Compound & Symmetry & Functional & Bulk modulus [GPa] & observed \\
\hline
Li₂YScSe₂S₂ & R3̄m, no. 166 & r²SCAN & 50 & - \\
Sc₂WC₂N & P6₃/mmc, no. 194 & r²SCAN & 252 & - \\
AlBO3 & P6322 & r²SCAN & 218 & AlBO3 (R-3c): bulk modulus 207.2 GPa (synchrotron powder XRD in a diamond anvil cell at room temperature) \\
LaB & Cmcm, no. 63 & r²SCAN+rVV10 & 50 & - \\
ZnAlAsSe & P3m1, no. 156 & r²SCAN+rVV10 & 72 & - \\
LiSr₆Mg₂₃ & Fm3̄m, no. 225 & r²SCAN & 29 & - \\
Nb₅CoAl₂ & I4/mcm, no. 140 & PBEsol & 171 & - \\
GaBO3 & Cmcm & r²SCAN & 186 & - \\
InGa2N3 & Cc & r²SCAN+rVV10 & 178 & - \\
GeSiTe3 & R3m & r²SCAN+rVV10 & 34 & - \\
CeHf₃Zr₄O₁₆ & I4̄m2, no. 119 & r²SCAN & 191 & - \\
lutetium tritelluride & Cmcm, no. 63 & r²SCAN+D4 & 45 & - \\
FeRh₁₅O₂₄ & P1, no. 1 & r²SCAN+U & 259 & - \\
K₄AgAu & I422, no. 97 & PBEsol & 14 & - \\
SnMoO₂ & C2/m, no. 12 & r²SCAN & 110 & - \\
Li2Mg2GaAlN4 & P21 & r²SCAN+rVV10 & 116 & - \\